Ag₄LuLa₃O₄ [I4mm, tetragonal] / HSE / formation enthalpy: -2.04 eV per atom
PbGe₅ [P3m1, trigonal] / HSE / computed bandgap: 0.00 eV
AgLiSO₄ [I4̄, tetragonal] / GGA-PBEsol (remark: doubtful) / directionally averaged hole effective mass (harmonic mean): 8.387 m0
AgFr₂SbBr₂Cl₄ [I4/mmm, tetragonal] / PET-MAD-S 1.6 (machine-learned potential) (remark: without LO-TO splitting) / highest-frequency Γ mode without LO–TO splitting: 244 cm^-1
MoNbCN [R3m, rhombohedral] / rMS-RPBEl / atomic volume: 10.8 Å³ per atom
AgSc2AsSe2 [I-4m2], +1% uniaxial strain along [100] / GGA-PBEsol / atomic volume: 26.8 Å³ per atom
LaSrSi₄ [I4̄m2, tetragonal] / vdW-DF2 / atomic volume: 24.5 Å³ per atom
AlSb / GW (G0W0@r2SCAN) / computed smallest direct gap: 2.534 eV; vs measured: smallest direct gap 2.3 eV
Mn [R3̄m, rhombohedral], at a pressure of 10 GPa / GGA-PBEsol / computed bandgap: 0.00 eV; vs measured: Mn (β, P4132) at ambient pressure: band gap 0 eV (metallic, no gap)
AuPtCa₂ [Fm3̄m, cubic] / PET-OMAD-S (machine-learned potential) / bulk elastic modulus: 65 GPa
Al₄Sc₃YSi₄ [Cm, monoclinic] / GGA-PBEsol / formation enthalpy: -0.64 eV per atom
Pd₅NiHf₃Mg₃ [Cmm2, orthorhombic], at a pressure of 16 GPa / vdW-DF3-opt2 / density of states within about 0.4 eV of the Fermi energy: 0.642 states/eV per atom